1. CrAlSi in I4mm, #107: r2SCAN volume per atom 12.7 Å^3/atom
2. CuV(PO4)2 in P21/m, #11: r²SCAN+U volume per atom 11.2 Å^3/atom
3. 4H-BaMnO3 in P63/mmc, #194: r²SCAN+U volume per atom 12.7 Å^3/atom; vs experimental value: BaMnO3 (R-3m): volume = 12.93 Å³/atom (diffraction)
4. Y3Al in Pm-3m, #221: r2SCAN volume per atom 27.6 Å^3/atom